Simulation summary

ZrAgGa2 in P4/mmm, at 3 GPa by PET-OMAD-S (machine-learned potential) (remark: without LO-TO splitting) -> maximum zone-center phonon frequency (no LO-TO splitting) 227 cm-1
Ga4NP2As in Cm, +2.4% biaxial strain in the (001) plane by PBEsol (remark: without LO-TO splitting) -> maximum zone-center phonon frequency (no LO-TO splitting) 541 cm-1
Ca4Pt2FeNiN2 in I4/mmm, +1.6% biaxial strain in the (001) plane by PBEsol (remark: without LO-TO splitting) -> maximum zone-center phonon frequency (no LO-TO splitting) 891 cm-1
MoCl6 in P-31m, at 2 GPa by HSE06+D3 (remark: without LO-TO splitting) -> maximum zone-center phonon frequency (no LO-TO splitting) 411 cm-1
CsMgAuTe2 in Cmme by PET-OMat-S (machine-learned potential) (remark: without LO-TO splitting) -> maximum zone-center phonon frequency (no LO-TO splitting) 269 cm-1
ZnBe4SSe4 in I-4m2 by PET-MAD-S 1.6 (machine-learned potential) (remark: without LO-TO splitting) -> maximum zone-center phonon frequency (no LO-TO splitting) 598 cm-1
In2Al4P3Sb3 in P3m1, -2% biaxial strain in the (11-20) plane by PBEsol (remark: without LO-TO splitting) -> maximum zone-center phonon frequency (no LO-TO splitting) 444 cm-1
BaNi3Ag2 in P6/mmm by PBEsol (remark: without LO-TO splitting) -> maximum zone-center phonon frequency (no LO-TO splitting) 247 cm-1
InB3P3As in P3m1 by PBEsol (remark: without LO-TO splitting) -> maximum zone-center phonon frequency (no LO-TO splitting) 767 cm-1
Nb2S5 in C2/m by PBEsol (remark: without LO-TO splitting) -> maximum zone-center phonon frequency (no LO-TO splitting) 482 cm-1
Li4Be4AsP3 in Imm2 by HSE12 (remark: without LO-TO splitting) -> maximum zone-center phonon frequency (no LO-TO splitting) 723 cm-1
Si3GeC6 in Cm, -1.5% biaxial strain in the (100) plane by PET-MAD-S 1.6 (machine-learned potential) (remark: without LO-TO splitting) -> maximum zone-center phonon frequency (no LO-TO splitting) 1001 cm-1
Rh5Pb3 in Cmmm by PBEsol (remark: without LO-TO splitting) -> maximum zone-center phonon frequency (no LO-TO splitting) 204 cm-1
HfZr2C3 in P3m1, +0.8% biaxial strain in the (0001) plane by SevenNet-l3i5 (machine-learned potential) (remark: without LO-TO splitting) -> maximum zone-center phonon frequency (no LO-TO splitting) 569 cm-1
Cs2LiInCl6 in P-3m1, -0.75% uniaxial strain along [1-100] by HSE06 (remark: without LO-TO splitting) -> maximum zone-center phonon frequency (no LO-TO splitting) 325 cm-1 [lab value: unstrained Cs2LiInCl6 (R-3m): highest zone-centre phonon 321 cm⁻¹ (powder, Raman)]
zinc blende CdSe, +3% uniaxial strain along [110] by optB86b-vdW (remark: without LO-TO splitting) -> maximum zone-center phonon frequency (no LO-TO splitting) 163 cm-1 [lab value: unstrained CdSe (zincblende, F-43m): zone-centre TO phonon 169 cm⁻¹ (300 K)]